DFT-r2SCAN run on Ga5PAsSb3 (R3m), +1.6% biaxial strain in the (10-10) plane finished: average volume per atom = 26 Å³/atom
DFT-r2SCAN run on Zn2BeO3 (Imm2) finished: average volume per atom = 10 Å³/atom
DFT-r2SCAN run on AlKSi (P6_3/mmc) finished: directional harmonic mean hole mass ⟨1/mh*⟩⁻¹ = 0.257 m0
DFT (LDA) run on GaAu3Ba2 (Pmm2) finished: near-Fermi-level density of states (DOS, window half-width ≈ 0.2 eV) = 0.564 states/eV per atom
PET-MAD-S 1.6 (machine-learned potential) run on ordered Zr0.75Ti0.25VGe (I4mm) finished: minimum optical phonon frequency ω_min at the Γ point (imaginary modes negative) = 103.1 cm⁻¹
HSE06+BSE run on CdSiN2 (I-42d) finished: n at 589 nm including e–h interaction = 2.435
DD-RSH-CAM run on Sc2Se2S (Immm) finished: theoretical electronic band gap = 1.5 eV
Stillinger-Weber (force field) run on ordered Cd0.6Hg0.4S (R3m) finished: average volume per atom = 25 Å³/atom
rVV10 run on VWSe3Te (P3m1) finished: net magnetization = 0.2 Bohr magnetons per atom
mBEEF run on η-Ti3N2 (R-3m), at 5 GPa finished: average volume per atom = 11 Å³/atom
DFT-r2SCAN run on Mo2P3 (P-6m2), +1.5% (0001) biaxial strain finished: theoretical electronic band gap = 0.0 eV
DFT (LDA) run on PbSr2S4 (P2_1/m) finished: formation energy from the elements = -1.4 eV/atom
DFT-PBEsol run on TiWC2 (Amm2) finished: formation energy from the elements = -0.2 eV/atom
DFT-r2SCAN run on ordered Cs0.5K0.5Br0.5I0.5 (R3m), under uniaxial strain of -1% in the [0001] direction finished: elastic strain energy = 0.144 meV/atom, σ_uniaxial (tensile > 0) = -0.097 GPa
r2SCAN+D3(BJ)-ATM run on Ga5BSb6 (Pmm2) finished: theoretical electronic band gap = 0.3 eV
PET-OMat-S (machine-learned potential) run on AlGaCuIr (Cmme) finished: average volume per atom = 14 Å³/atom
DFT-r2SCAN run on SnLa2MgO6 (R-3) (remark: without LO-TO splitting) finished: highest phonon wavenumber at q = 0 (without LO–TO splitting) = 682 cm⁻¹; vs lab value: SnLa2MgO6 (P21/c): highest zone-centre phonon = 668.6 cm⁻¹ (powder, Raman)
DFT-PBEsol run on W3CrSi8 (C222) finished: near-Fermi-level density of states (DOS, window half-width ≈ 0.4 eV) = 0.316 states/eV per atom, Γ-point frequency of the computational cell's topmost phonon branch = 451.7 cm⁻¹
HSE06+D3(BJ) run on In4Se3S (Cm) (remark: without LO-TO splitting) finished: highest phonon wavenumber at q = 0 (without LO–TO splitting) = 293 cm⁻¹
DFT-HSE06 run on Ba4SeS5 (Cm) finished: theoretical smallest direct gap = 2.922 eV
SG4 run on ordered In0.25Ga0.75As0.5Sb0.25P0.25 (Pm) finished: theoretical electronic band gap = 0.0 eV
HISS run on B2PAs (I-42d), under uniaxial strain of -4.5% in the [110] direction finished: theoretical smallest direct gap = 1.827 eV
DFT-HSE06 run on LiCa2PSe (P4/mmm), -3% biaxial strain in the (001) plane finished: theoretical electronic band gap = 2.1 eV
r2SCAN+D3(BJ)-ATM run on AuYO2 (R-3m) (remark: without LO-TO splitting) finished: highest phonon wavenumber at q = 0 (without LO–TO splitting) = 663 cm⁻¹
DFT-HSE06 run on YGe3 (Pm-3m) (remark: doubtful) finished: mean magnitude of the group velocity on the Fermi surface = 7.716 10⁵ m/s
DFT-HSE06 run on FeCu2Br4 (I-42m) finished: average volume per atom = 27 Å³/atom
GAM run on SrTaO3 (Imma) finished: formation energy from the elements = -2.4 eV/atom
DFT-PBEsol run on PbAuLiTe2 (P2/c) finished: electron band mass = 0.35 m0
HISS run on Al2Ir3Fe (P-3m1) finished: average volume per atom = 13 Å³/atom
AM05 run on CdPb3Te4 (C2/m) (remark: doubtful: it includes the strain energy of another functional's geometry) finished: formation energy from the elements = -0.3 eV/atom
DFT-PBEsol run on NbSnK2O6 (Fm-3m) finished: near-Fermi-level density of states (DOS, window half-width ≈ 0.2 eV) = 0.504 states/eV per atom, G_Hill = 88.71 GPa, Hill Young's modulus EH = 223.8 GPa, elastic constant C11 = 323.7 GPa, elastic constant C12 = 72.99 GPa, elastic constant C44 = 70.17 GPa
DFT-r2SCAN run on In2Pt (Fm-3m), under uniaxial strain of +1.5% in the [110] direction finished: average volume per atom = 22 Å³/atom; vs lab value: unstrained In2Pt (Fm-3m): volume = 21.37 Å³/atom (diffraction)